Compound & Symmetry & Case & Functional & Remark & net magnetic moment μ [μ_B/atom] & expt. \\
\hline
NbCoCu & Imma & +2.4% uniaxial strain along [001], other dimensions held & DFT (PBEsol) & doubtful & 0.1 & - \\
FeCl$_{2}$ & P4$_{2}$/mnm, no. 136 & - & DFT (PBEsol) & not the ground state & 1.3 & FeCl2 (R-3m): saturation moment per atom 1.467 μB (single crystal, in a saturating field, 4.2 K, saturation magnetisation above the metamagnetic transition) \\